Q: What does DFT-PBEsol give for Ge2SeTe (space group P4/mmm) (remark: without LO-TO splitting)?
A: The highest zone-center phonon is 102 cm-1.

Task: estimate the DFT-PBE result for CrNbN2 (space group P3m1) (remark: without LO-TO splitting).
Answer: highest zone-center phonon 595 cm-1

Task: estimate the DFT-PBE result for NbTaNa2O6 (space group P4/m) (remark: without LO-TO splitting).
Answer: highest zone-center phonon 867 cm-1

Task: estimate the DFT-PBE result for NbSTe (space group F-43m) (remark: without LO-TO splitting).
Answer: highest zone-center phonon 377 cm-1

Q: What does DFT (LDA) give for titanium dioxide (TiO2) (space group Pca21) (lattice fixed to that of HfO2) (remark: without LO-TO splitting)?
A: The highest zone-center phonon is 714 cm-1.
Experiment gives unstrained TiO2 (rutile, P42/mnm) a highest zone-centre phonon of 826 cm⁻¹ (B2g, highest Raman-active mode).

Task: estimate the PET-OMat-S (machine-learned potential) result for CuAu-type copper indium diselenide (remark: without LO-TO splitting).
Answer: highest zone-center phonon 198 cm-1
Measurements on CuInSe2 (I-42d) find a highest zone-centre phonon of 212 cm⁻¹ (unpolarised far-infrared reflectivity).

Q: What does PBE+D3(BJ) give for rock-salt lithium chloride (space group Fm-3m) (remark: without LO-TO splitting)?
A: The highest zone-center phonon is 225 cm-1.
Measurements on LiCl (Fm-3m) find a highest zone-centre phonon of 201 cm⁻¹ (film, far-infrared transmission).

Q: What does MACE-MPA-0 (machine-learned potential) give for PdNi3Ge4 (space group Pm) (remark: without LO-TO splitting)?
A: The highest zone-center phonon is 250 cm-1.